| formula | space group | case | method | Pourbaix decomposition energy at pH 0 and 0.5 V [eV atom⁻¹] | mole fraction of constituent elements other than O and H leached or evolved as gas at 0.5 V, pH 0 [%] | V(O-containing solid products)/V(parent) at pH 0, E = 0.5 V |
|---|---|---|---|---|---|---|
| Ho6RhSb2 | P-62m, no. 189 | pH: 0 | a Pourbaix diagram (r2SCAN+rVV10, with tabulated energies of ions and oxides) | 5.27 | 89 | 0.0 |